* CuMn2BiSe4 (Cm), +2% uniaxial strain along [010]: DFT (PBEsol) longest distance from Cu to its first shell of neighbours 2.431 Å, mean transverse strain -0.722 %
* SnRuSr2O6 (No. 12): DFT (PBE) density of states within about 0.2 eV of the Fermi level 0.495 states/eV per atom, spin polarisation near the Fermi level -99.81 %, largest spin moment on one atom 1.239 μB
* GaS (gallium monosulfide) (No. 187): PBE+D3(BJ) density 3.951 g/cm³, mean distance to the nearest neighbour 2.340 Å, lattice constant a 3.588 Å, lattice constant c 15.34 Å, mean distance from the S site to its 3 nearest neighbours 2.340 Å; vs experiment: GaS (P63/mmc): density 3.86 g/cm³ (298 K)
* wurtzite Si0.5Ge0.5: PET-OMAD-S (machine-learned potential) energy relative to the Cm structure 4.48 meV/atom
* GeSc2Se2Te2 (No. 119), biaxially strained by +2% in the (001) plane: r2SCAN meta-GGA strain normal to the (001) plane -0.589 %
* TiHfSbP (No. 187), ordering with P3m1 symmetry, 5% of pairs unlike: DFT (PBE) volume 19.4 Å³ per atom
* ScLuO2Br2 (No. 99): TASK calculated smallest direct gap 4.899 eV
* SnSi7Ge8 (P-4m2): PW91 bulk modulus 70 GPa
* hexagonal barium diiodide: HSE06@PBE calculated smallest direct gap 3.817 eV
* ZrY2N2S2 (No. 187): SevenNet-l3i5 (machine-learned potential) volume 19.0 Å³ per atom
* rutile titanium(IV) oxide (No. 136), biaxially strained by -1.5% in the (001) plane: Buckingham (force field) energy relative to the unstrained cell 6.672 meV/atom, mean in-plane stress, positive in tension -7.195 GPa
* Cu3SbS3 (No. 161): DFT (PBEsol) formation energy -0.21 eV per atom; vs experiment: Cu3SbS3 (P21/c): formation enthalpy -219 kJ/mol (powder, 298 K, EMF with a Cu+ solid electrolyte)
* CaF2-type cobalt disilicide: r²SCAN+rVV10 density of states within about 0.2 eV of the Fermi level 0.320 states/eV per atom, mean Fermi velocity 7.886 10⁵ m/s
* Al2PAs (Pmn21): SCAN volume 21.6 Å³ per atom
* ordered Zr0.5Ti0.5Si (No. 47): RPBE volume 16.8 Å³ per atom
* In2IrLi (No. 225): LDA+SOC density of states within about 0.2 eV of the Fermi level 0.366 states/eV per atom, mean Fermi velocity 8.419 10⁵ m/s
* AlGa2N3 (No. 119): SevenNet-l3i5 (machine-learned potential) elastic constant C44 143.6 GPa, Poisson's ratio (Hill average) 0.270, Vickers hardness (empirical estimate) 14.60 GPa, longitudinal speed of sound in a polycrystal 7.769 km/s, transverse speed of sound in a polycrystal 4.364 km/s, elastic Debye temperature 643.1 K
* Mn4MgS6 (No. 148), biaxially strained by -2.4% in the (0001) plane: DFT (PBEsol) lattice constant a 5.741 Å, lattice constant c 17.00 Å, density 4.479 g/cm³, mean distance to the nearest neighbour 2.342 Å, shortest distance from S to its first shell of neighbours 2.327 Å, longest distance from S to its first shell of neighbours 2.464 Å
* Cu5Mg3 (No. 21): PET-MAD-S 1.6 (machine-learned potential) lowest optical phonon at the zone centre (negative if imaginary) 58.06 cm⁻¹
* NbVO4 (No. 65): DFT (PBEsol) formation energy -2.59 eV per atom
* ordered ZnS0.2Te0.8 (No. 160): DFT (PBE) formation energy -0.49 eV per atom
* ordered InP0.5As0.5 (No. 156), ordering with P3m1 symmetry, 17% of pairs unlike: r²SCAN+rVV10 (remark: doubtful: it includes the strain energy of another functional's geometry) formation energy -0.34 eV per atom
* Co (cobalt metal) (No. 225): DFT (PBE) elastic constant C11 291.4 GPa, elastic constant C12 187.3 GPa, elastic constant C44 156.6 GPa; vs experiment: C11 225 GPa (298 K), C12 160 GPa (298 K), C44 92 GPa (298 K)
* Nb2BO (No. 166): LAK density of states within about 0.2 eV of the Fermi level 0.262 states/eV per atom, mean Fermi velocity 7.716 10⁵ m/s